Simulation summary

Mg3MoP4 in Pmn21, -0.5% uniaxial strain parallel to [100] by PET-OMAD-S (machine-learned potential) (remark: without LO-TO splitting) -> highest-frequency Γ mode without LO–TO splitting 424 1/cm
TaW5 in Cmmm, external pressure of 1.5 GPa by r2SCAN -> lattice constant a 4.496 angstrom, lattice parameter b 9.557 angstrom, unit-cell parameter c 4.497 angstrom, crystallographic density D_x 18.91 g/cc, average nearest-neighbor distance ⟨d_NN⟩ 2.744 angstrom, minimum first-shell coordination distance d_min of W 2.733 angstrom
HgZn5Te6 in P3m1 by TASK -> hole conductivity effective mass (directional harmonic mean) 0.342 m0
PtSi2 in Pnnm by HSE06 -> V/N 16 Å^3/atom
TiAl2 in P6/mmm by PBEsol -> V/N 16 Å^3/atom; vs measured: TiAl2 (Cmmm): volume 16.09 Å³/atom (diffraction)
TaVSn2 in I4mm by HSE06 -> theoretical energy band gap 0.0 eV
Zn8Te7S in P3m1 by PBEsol -> hole conductivity effective mass (directional harmonic mean) 0.229 m0, modulus of rigidity (Hill average) 24.48 GPa, isotropic Young's modulus in the Voigt–Reuss–Hill (VRH) scheme 63.54 GPa, max. Γ phonon freq. (computed cell) 281.5 1/cm, alloy formation enthalpy from the P63mc parent compounds ZnS and ZnTe 20.61 meV/atom, isotropic Poisson ratio (VRH) 0.298
Ca2Sn2SbP in P4mm by LDA -> electronic DOS in a window of about ±0.2 eV centered on the Fermi energy 0.246 states/eV per atom
PdAlSn in F-43m by vdW-DF-cx (remark: doubtful: it includes the strain energy of another functional's geometry) -> alloy formation enthalpy from the Fm-3m parent compounds PdAl2 and PdSn2 7.912 meV/atom
CdTiTeO6 in P312 by LDA -> theoretical lowest direct bandgap 2.506 eV
CaLa3 in P-6m2, on the lattice of CaY3 by r2SCAN -> electronic DOS in a window of about ±0.2 eV centered on the Fermi energy 1.532 states/eV per atom, ħω_p (directional average) 3.135 eV, free-carrier plasma energy in the ab plane 3.616 eV, intraband plasma frequency ω_p (E ∥ c) 1.827 eV, direction-averaged ρλ 15.29 10⁻¹⁶ Ω m², in-plane ρ_0 × λ (⊥ c) 11.91 10⁻¹⁶ Ω m²
B33 HfPt in Cmcm by HSE06 -> theoretical energy band gap 0.0 eV